Simulation summary

| formula | space group | theory | magnetic moment [μB/atom] | experiment |
|---|---|---|---|---|
| Au2IBr | R3, #146 | optB86b-vdW | 0.00 | - |
| Fe3Co3Si2 | P42/mcm, #132 | r2SCAN+rVV10 | 1.38 | Fe1.5Co1.5Si (alloy, Fm-3m): saturation moment per atom = 1.405 μB (1.8 K, SQUID magnetometry) |